Simulation summary

## TiW3Al2C2 (space group P3m1)
PBEsol results
ΔH_f: -0.28 eV atom⁻¹

## hexagonal CuInO2 (space group No. 194), same cell size and shape as CuGaO2
PBEsol results
computed E_gap: 0.95 eV

## L10 TiGa (space group No. 123)
r2SCAN results
D(E) averaged from about 0.2 eV below to about 0.2 eV above E_F: 0.601 states/eV per atom
average Fermi velocity: 4.772 10⁵ m/s

## trigonal InAuPdCu (space group No. 156)
PBEsol results
remark: doubtful: the cell is unstable against strain in DFT
elastic stiffness constant C11: 100.2 GPa
elastic stiffness constant C12: 115.8 GPa
elastic stiffness constant C13: 95.35 GPa
elastic stiffness constant C33: 209.8 GPa
elastic stiffness constant C44: 41.53 GPa

## NaCl-type CaSe, (001) in-plane biaxial strain of -2%
AM05 results
m_h* (harmonic average over directions): 0.374 m_e

## tetragonal TiSiN (space group No. 109)
optB88-vdW results
computed E_gap: 0.00 eV

## rock-salt SrS (space group Fm-3m), at 6 GPa
LDA results
average volume per atom: 23.9 Å3/atom
experiment: SrS (Fm-3m) at ambient pressure: volume 27.26 Å³/atom (diffraction)

## 2H-AgGaO2
PBEsol results
ΔH_f: -1.30 eV atom⁻¹

## NbIr (space group P4/mmm)
LDA results
D(E) averaged from about 0.2 eV below to about 0.2 eV above E_F: 0.788 states/eV per atom
average Fermi velocity: 6.443 10⁵ m/s
Hill shear modulus: 119.7 GPa
E_Hill: 316.4 GPa
elastic stiffness constant C11: 487.4 GPa
elastic stiffness constant C12: 146.6 GPa
experiment: Young's modulus 268 GPa (L1_0)

## cubic CsAu (space group No. 221), (110) in-plane biaxial strain of +2.4%
AM05 results
average volume per atom: 38.3 Å3/atom
experiment: unstrained CsAu (Pm-3m): volume 38.71 Å³/atom (diffraction)

## rhombohedral ZnSiN2 (space group No. 160)
GLLB-SC results
m_e*: 0.26 m_e

## rock-salt ScSe
LDA results
average volume per atom: 19.1 Å3/atom
experiment: volume 20.09 Å³/atom (diffraction)

## rhombohedral TiWMoC2 (space group No. 160)
PBEsol results
average volume per atom: 11.4 Å3/atom

## tetragonal InAl2Sb3 (space group No. 119)
PBEsol results
ρ: 4.769 g/cm3
avg. NN distance r_NN: 2.700 Å
cell length a: 4.446 Å
lattice constant c: 18.81 Å
⟨d_NN⟩ (Sb site, 4-fold coordination): 2.721 Å

## tetragonal TiPdSi (space group No. 129)
MACE-MPA-0 (machine-learned potential) results
elastic stiffness constant C44: 74.85 GPa
Poisson's ratio ν_H in the Hill approximation: 0.316
isotropic aggregate V_P: 5.593 km s⁻¹
S-wave velocity of the polycrystalline material: 2.901 km s⁻¹
Debye temperature Θ_D from the average sound velocity: 386.5 K

## otavite (CdCO3) (space group R-3c), on the lattice of CaCO3
PBE results
computed E_g^dir: 3.558 eV

## trigonal HfNbCN (space group No. 156)
r2SCAN results
electrical resistivity at 300 K: 26.0 μΩ·cm

## rhombohedral Li3Ga2 (space group No. 166)
r2SCAN results
D(E) averaged from about 0.2 eV below to about 0.2 eV above E_F: 0.177 states/eV per atom
direction-averaged Drude plasma frequency: 5.705 eV
ω_p (basal plane): 5.860 eV
c-axis Drude plasma frequency: 5.383 eV
direction-averaged ρλ: 15.55 10⁻¹⁶ Ω m²
ρ_0λ within the basal plane: 14.71 10⁻¹⁶ Ω m²

## antifluorite K2Se (space group Fm-3m)
PBEsol results
remark: without LO-TO splitting
highest optical phonon frequency at Γ: 122 cm-1

## body-centered cubic Mo
PET-OMat-S (machine-learned potential) results
average volume per atom: 15.8 Å3/atom
experiment: volume 15.57 Å³/atom (diffraction)

## rock-salt CaO (space group Fm-3m), at 12 GPa
PBEsol results
elastic stiffness constant C44: 77.24 GPa
Poisson's ratio ν_H in the Hill approximation: 0.258
isotropic aggregate V_P: 8.871 km s⁻¹
S-wave velocity of the polycrystalline material: 5.069 km s⁻¹
Debye temperature Θ_D from the average sound velocity: 723.8 K
experiment: CaO (Fm-3m) at ambient pressure: Poisson's ratio 0.21 (300 K, isotropic average from elastic moduli), Debye temperature 648 K (from elastic constants at 80-270 K); CaO (NaCl type, Fm-3m) at ambient pressure: C44 81 GPa (single crystal, 298 K); CaO (rock salt, Fm-3m) at ambient pressure: longitudinal speed of sound 8.12 km/s (polycrystal), transverse speed of sound 4.928 km/s (298 K, Hill average of single-crystal constants, pulse ultrasonics)

## zinc-blende InP, pressurized to 6 GPa
r2SCANh results
computed E_gap: 2.06 eV
experiment: InP (F-43m) at ambient pressure: band gap 1.35 eV (300 K)

## B2 RhY (space group Pm-3m)
PBEsol results
remark: without LO-TO splitting
highest optical phonon frequency at Γ: 146 cm-1

## tetragonal LuScInN3 (space group No. 107)
optB88-vdW results
remark: doubtful: it includes the strain energy of another functional's geometry
ΔH_f: -1.37 eV atom⁻¹

## luzonite-type In0.25Ga0.75P (space group No. 215)
LDA results
remark: doubtful: it includes the strain energy of another functional's geometry
ΔE_mix vs. F-43m InP and F-43m GaP: 21.87 meV atom⁻¹

## hexagonal AgCu2Sb (space group No. 187)
PBEsol results
remark: without LO-TO splitting
highest optical phonon frequency at Γ: 257 cm-1

## TiP-type ZrAs (space group No. 194), (0001) in-plane biaxial strain of +2.4%
PBE results
D(E) averaged from about 0.2 eV below to about 0.2 eV above E_F: 0.338 states/eV per atom

## rhombohedral MgCaO2 (space group No. 166)
SevenNet-0 (machine-learned potential) results
ΔH_f: -2.77 eV atom⁻¹

## rhombohedral Nb2MoB6 (space group No. 166)
PBE results
incompressibility: 290 GPa

## tetragonal Ge3C (space group No. 115)
AM05 results
ΔH_f: 0.55 eV atom⁻¹

## cubic WPtSi (space group No. 216)
RPBE results
D(E) averaged from about 0.2 eV below to about 0.2 eV above E_F: 1.250 states/eV per atom
average Fermi velocity: 2.706 10⁵ m/s

## cubic TiPdGe (space group No. 216)
optB88-vdW results
m_e*: 1.18 m_e